hexagonal ordered GaTe0.5Se0.5 (P63mc), (0001)-plane biaxial strain: -1.6%; LDA; calculated band gap 0.60 eV [experiment: GaTe0.5Se0.5 (alloy, monoclinic, C2/m): band gap = 1.8 eV (nanostructure, photoluminescence)]
orthorhombic Au3Ta (Pmmn); HSE; calculated band gap 0.00 eV
Cr2BiTe6 (P-31m), spins ferromagnetic; HSE; calculated band gap 0.00 eV
CuFeBr2I2 (P1), +1% biaxial strain in the (010) plane; SCAN0 (remark: doubtful: the step to a band edge, which was taken from another method's bands, may not hold here); calculated band gap 2.90 eV
hexagonal diamond Si (P63/mmc); HSE; calculated band gap 1.00 eV [experiment: band gap = 1.2 eV (4-layer polytype, optical transmission)]
cubic InAgIrMg (P-43m); GGA-PBEsol; calculated band gap 0.00 eV
monoclinic Sb2Ga2Se3Te3 (P2/m), shear strain of +1.8% between the [010] and [100] directions; HSE06+D3(BJ); calculated band gap 0.00 eV
rhombohedral MnHgNa2Cl6 (R3); vdW-DF-cx; calculated band gap 1.20 eV
rhombohedral AlGa2In4P7 (R3m), -0.5% strain applied along the [1-100] axis; HSE; calculated band gap 1.58 eV
Mg2LaZnAs3 (P63/mmc); r²SCAN; calculated band gap 0.78 eV
monoclinic Sn4AgAuPtCo (Cm), at the lattice parameters of CoNiAuAgSn4; HISS; calculated band gap 0.00 eV
orthorhombic HNiTe2 (Pmn21); HSE; calculated band gap 0.00 eV
trigonal AlGaPAs (P3m1), (0001)-plane biaxial strain: -1.5%; PBEsol+D3(BJ); calculated band gap 0.98 eV
Ba2CdSeO6 (Fm-3m); HSEsol; calculated band gap 1.87 eV
Pb2BiInS5 (Cmc21), on the lattice of Ba2BiInS5; M08-HX; calculated band gap 4.25 eV
monoclinic W8Ta2Al (C2/m); HSE; calculated band gap 0.00 eV